tetragonal EuBi2O4Cl in P4/mmm, no. 123 was studied in r²SCAN+rVV10, where its cell volume per atom equals 17 A^3/atom. As measured, it has a volume of 16.82 Å³/atom (diffraction).
Sn2(BF4)F3 in Cc was studied in r²SCAN+rVV10, where its cell volume per atom equals 14 A^3/atom. Measurements on Sn2(BF4)F3 (P21/c) find a volume of 16.80 Å³/atom (diffraction).